Simulation summary

PBE predicts that PbGe (space group I-4m2, tetragonal) has a volume of 26 Å³/atom.
PBEsol gives Al5GaAs6 (space group Pmm2, orthorhombic) a volume of 23 Å³/atom.
r2SCAN gives In4BSc3N8 (space group P3m1, trigonal) a volume of 14 Å³/atom.
In the lab, unstrained Se (P3121) shows a volume of 26.10 Å³/atom (diffraction). MACE-MPA-0+D3(BJ) (machine-learned potential) gives Se (space group P3_121, trigonal) (+0.5% uniaxial strain parallel to [0001]) (remark: doubtful: it relaxed to a cell whose proportions differ from the given one's by over 8%) a volume of 29 Å³/atom.
PBE gives Ti2CN (space group R-3m, rhombohedral) ((0001) biaxial strain, ε = -1%) a volume of 10 Å³/atom.
In experiments on S (Fddd), the volume is 25.52 Å³/atom (diffraction). PET-OMAD-S+D3(BJ) (machine-learned potential) predicts that S (space group P3_121, trigonal) (remark: doubtful: it relaxed to a cell whose proportions differ from the given one's by over 8%) has a volume of 20 Å³/atom.
In experiments on unstrained InP (F-43m), the volume is 25.03 Å³/atom (diffraction). r²SCAN+D3(BJ) gives cubic InP (space group F-43m, cubic) (-1.5% uniaxial strain parallel to [110]) a volume of 25 Å³/atom.
In the lab, unstrained WS2 (P63/mmc) shows a volume of 17.68 Å³/atom (diffraction). optB88-vdW predicts that 2H-WS2 ((0001) biaxial strain, ε = +3%) has a volume of 19 Å³/atom.
Measurements on unstrained SiC (27-layer polytype, R3m) find a volume of 10.34 Å³/atom (diffraction). EDIP (force field) predicts that 27R-SiC (space group R3m) (-2.4% uniaxial strain along [1-100]) has a volume of 10 Å³/atom.
GFN1-xTB (tight binding) predicts that ZrSi2N4 (space group I-42d, tetragonal) has a volume of 11 Å³/atom.
r2SCAN predicts that AlCoCu2 (space group P-3m1, trigonal) (+1.5% uniaxial strain parallel to [0001]) has a volume of 12 Å³/atom.
PET-OMAD-S (machine-learned potential) gives MoNbN2 (space group P-3m1, trigonal) (-2% uniaxial strain parallel to [0001]) a volume of 10 Å³/atom.
PBEsol gives TaW3GeSi7 (space group Cm, monoclinic) a volume of 14 Å³/atom.
PBE gives LuGaSn (space group Imma) a volume of 23 Å³/atom.
PBE gives ordered Hg0.6Zn0.4S0.6Se0.4 (space group Cm, monoclinic) a volume of 26 Å³/atom.
r2SCAN predicts that Ge7C (space group P-43m) has a volume of 20 Å³/atom.
SevenNet-0 (machine-learned potential) predicts that ZnSeO4 (space group F-43m, cubic) has a volume of 18 Å³/atom.
PBE+D3(BJ) gives ordered SnS1.5Se0.5 (space group P3m1, trigonal) a volume of 23 Å³/atom.
PBE gives ordered CdS0.5Se0.5 (space group P6_3mc, hexagonal) (remark: doubtful) a volume of 28 Å³/atom.
When SiO2 (Fd-3m) is measured, the volume is 15.04 Å³/atom (diffraction). non-SCC DFTB (tight binding) predicts that β-cristobalite SiO2 (space group Fd-3m, cubic) has a volume of 16 Å³/atom.
PBEsol predicts that Al5Ir (space group R-3c, rhombohedral) has a volume of 15 Å³/atom.
PBEsol predicts that PtMn3 (space group Pm-3m, cubic) (remark: not the ground state) has a volume of 12 Å³/atom.
In experiments on TaK2Cl6 (Fm-3m), the volume is 27.72 Å³/atom (293 K, diffraction). PBEsol gives TaK2Cl6 (space group Fm-3m, cubic) a volume of 26 Å³/atom.
PBE+D3(BJ) gives ordered In2S1.5Te1.5 (space group C2/m, monoclinic) a volume of 27 Å³/atom.
AM05 gives ordered Ba0.5Sr0.5HfO3 (space group P4/mmm, tetragonal) (-0.8% uniaxial strain parallel to [100]) a volume of 14 Å³/atom.
PET-OMAD-S+D3(BJ) (machine-learned potential) gives BAl5N6 (space group R32, rhombohedral) a volume of 9 Å³/atom.
LDA predicts that YSc2N3 (space group C2/m) (+1.5% uniaxial strain along [010]) has a volume of 12 Å³/atom.
Measurements on NbInO4 (P2/c) find a volume of 11.96 Å³/atom (diffraction). MACE-MPA-0 (machine-learned potential) predicts that NbInO4 (space group I-4m2, tetragonal) has a volume of 15 Å³/atom.
CHGNet 0.3.0 (machine-learned potential) gives TaNb3AsP3 (space group Cm) (+1% biaxial strain in the (001) plane) a volume of 17 Å³/atom.
rigid-ion Morse (force field) gives SrAl2ZrO6 (space group Imm2) (-0.8% biaxial strain in the (001) plane) a volume of 10 Å³/atom.
PBE predicts that Cu3Au3Sb2 (space group Pmm2, orthorhombic) has a volume of 19 Å³/atom.
Experimentally, Au (Fm-3m) has a volume of 16.96 Å³/atom (diffraction). revPBE gives fcc Au a volume of 19 Å³/atom.